First-principles data

With TASK, we obtain for RuAl2 (I4/mmm) (remark: doubtful: so small a gap may close between the k-points) a calculated E_g of 0.0 eV. In the lab, RuAl2 (Fddd) shows a band gap of 0.3 eV (polycrystal, 95% dense, Arrhenius fit of resistivity above 500 K).